Calculated properties

r²SCAN predicts that Sc3TiGa4 (Pmma) has a N(EF) of 0.39 per eV per atom.
r²SCAN predicts that Lu2Ir2O7 pyrochlore has a reflectance at 450 nm of 18 %, a reflectance at 550 nm of 15 %, a reflectance at 633 nm of 12 % and a reflectance at 650 nm of 11 %.
r2SCAN shifted to the HSE06 gap gives Fr2Cd2O3 (C2/m, #12) a theoretical absorption onset relative to the band gap of 0.05 eV, an optical absorption edge at 10 μm⁻¹ (direct transitions only) of 3.13 eV, an α at 589 nm (direct transitions only) of 2.1 per μm and a theoretical maximum power conversion efficiency of a 0.5 μm thick solar cell from direct absorption of 21.4 %.
r²SCAN gives Ba3Pd4Cu4 (I-43m, #217) a zz component of the Ba electric-field-gradient tensor in its principal axis system of -12.1 ×10²¹ V/m², an asymmetry parameter of the electric field gradient at Ba of 0.00, a size of the Ba NMR quadrupolar coupling CQ of 68.9 MHz, a frequency of the uppermost Ba NQR line of 34.5 MHz, a zz component of the Pd electric-field-gradient tensor in its principal axis system of -10.7 ×10²¹ V/m² and an asymmetry parameter of the electric field gradient at Pd of 0.00.
r2SCAN+rVV10 gives HfSnS4 (C2/m) an electron effective mass along c of 0.24 m0, an electron m* (∥ b) of 0.45 m0 and an electron effective mass perpendicular to the bc plane of 2.8 m0.
r²SCAN gives CaCoC2 (Amm2, #38) a ρ of 4.06 g/cm³.
r²SCAN gives Mg2Pt5Ga (Pbam) an interband imaginary permittivity ε″ at 0.5 eV of 59, an interband imaginary permittivity ε″ at 0.75 eV of 40, an interband imaginary permittivity ε″ at 1 eV of 36, an interband imaginary permittivity ε″ at 1.25 eV of 35, an interband imaginary permittivity ε″ at 1.5 eV of 38 and an interband imaginary permittivity ε″ at 2 eV of 34.
r²SCAN gives TaNbPt (Fmm2, #42) a Ta 5d projected DOS at the Fermi level (states/eV per Ta atom) of 0.82, a Nb 4d projected DOS at the Fermi level (states/eV per Nb atom) of 0.82 and a Pt 5d projected DOS at the Fermi level (states/eV per Pt atom) of 0.30.
r²SCAN gives IrZnB (P21/m, #11) (remark: metallic, and in good metals electrons carry most of the heat) a bulk/shear modulus ratio of 2.15, a longitudinal acoustic velocity of 5.26 km s⁻¹, a shear sound velocity of 2.82 km s⁻¹, an average sound velocity of 3.15 km s⁻¹, a Debye temperature θD of 411 K and a glass limit of κ_lat of 1.2 W/(m K).
r2SCAN+rVV10 gives K2B2Se7 (C2/c, #15) a zz component of the K electric-field-gradient tensor in its principal axis system of 0.62 ×10²¹ V/m², an asymmetry parameter of the electric field gradient at K of 0.21, a size of the K NMR quadrupolar coupling CQ of 0.909 MHz, a frequency of the uppermost K NQR line of 0.458 MHz, a zz component of the B electric-field-gradient tensor in its principal axis system of 0.23 ×10²¹ V/m² and an asymmetry parameter of the electric field gradient at B of 0.81.
r2SCAN+rVV10 predicts that ScInTe3 (Cmc21, #36) has a bulk/shear modulus ratio of 1.86, a longitudinal acoustic velocity of 2.90 km s⁻¹, a shear sound velocity of 1.62 km s⁻¹, an average sound velocity of 1.80 km s⁻¹, a Debye temperature θD of 168 K and a glass limit of κ_lat of 0.33 W/(m K).
r²SCAN gives Y2RhCu2 (C2/m, #12) an ωp of 3.35 eV, a square root of the mean-square Fermi velocity of 4.08 ×10⁵ m/s, a figure of merit ρ0λ of 19.0 ×10⁻¹⁶ Ω m², a smallest intraband plasma frequency of 2.78 eV, a Drude plasma energy (maximum over directions) of 3.88 eV and a ρλ product along the best axis of 14.0 ×10⁻¹⁶ Ω m².
r²SCAN gives MgHf2In (P4/mmm, #123) an avg. Bader charge (Mg) of 1.47 e, an avg. Bader charge (Hf) of 0.12 e and an avg. Bader charge (In) of -1.71 e.
r²SCAN predicts that Ra3EuNb2O9 (P-3m1, #164) has a Nb–O nearest-neighbor distance of 1.93 Å, a Eu–O nearest-neighbor distance of 2.36 Å and a Ra–O nearest-neighbor distance of 2.97 Å.
r²SCAN predicts that Y2Ni5Ge3 (Cmc21, #36) has an Y 4d projected DOS at the Fermi level (states/eV per Y atom) of 0.67, a Ni 3d projected DOS at the Fermi level (states/eV per Ni atom) of 0.75, a Ge 4s projected DOS at the Fermi level (states/eV per Ge atom) of 0.033 and a Ge 4p projected DOS at the Fermi level (states/eV per Ge atom) of 0.44.
r2SCAN+rVV10 predicts that Y8Ge3AsTe4 (R-3m, #166) has a ρλ figure of merit along the worst transport axis of 50.9 ×10⁻¹⁶ Ω m².
HSE06 predicts that C6H4O2NCl (P-1, #2) has a theoretical smallest direct gap of 4.52 eV and a theoretical E_gap with SO coupling of 4.45 eV.
r2SCAN+rVV10 predicts that K2ZrSnSe4 (P2/m) has an elastic constant C44 of 27.2 GPa, an elastic constant C55 of 26.3 GPa, an elastic constant C66 of 33.0 GPa, an elastic constant C15 of -8.7 GPa, an elastic constant C25 of 12.8 GPa and an elastic constant C35 of -0.7 GPa.
r²SCAN gives Mg3NbRh4 (Pmmm) an ε1 at 633 nm of 1.8 and an ε2 at 633 nm of 25.
r²SCAN predicts that Mg3Rh3Sb (R-3m, #166) has a ρλ figure of merit along the worst transport axis of 24.4 ×10⁻¹⁶ Ω m².
r2SCAN+rVV10 gives C13H7ClN2O2 (P-1) a conduction-band density-of-states effective mass of 7.7 m0, a Nc at 300 K of 5.3e+20 per cm³, a ΔE to next CB of 0.07 eV, a valence-band hole effective mass of 4.6 m0, a hole DOS mass mdh of 6.5 m0 and an effective density of states for holes at T = 300 K of 4.1e+20 per cm³.
When BaTiS3 (P63/mmc) is measured, the bulk modulus is 55.4 GPa (powder, synchrotron XRD in a diamond anvil cell). r2SCAN+rVV10 gives BaTiS3 (P21/m) a modulus of elasticity in shear of 17.4 GPa, an E of 45.7 GPa, a Poisson's ratio σ of 0.31, a ρ of 3.86 g/cm³, a bulk modulus (K) of 32.2 GPa and a universal elastic anisotropy index of 4.5.
r²SCAN predicts that NaAg3S2 (Fd-3m, #227) has a zz component of the Na electric-field-gradient tensor in its principal axis system of -0.21 ×10²¹ V/m², an asymmetry parameter of the electric field gradient at Na of 0.00, a size of the Na NMR quadrupolar coupling CQ of 0.538 MHz, a frequency of the uppermost Na NQR line of 0.269 MHz, a zz component of the Ag electric-field-gradient tensor in its principal axis system of -15.8 ×10²¹ V/m² and an asymmetry parameter of the electric field gradient at Ag of 0.18.
r²SCAN gives Ni5Ir4Ga4 (I4/m, #87) a DOS at the Fermi level (SOC included) of 0.62 per eV per atom.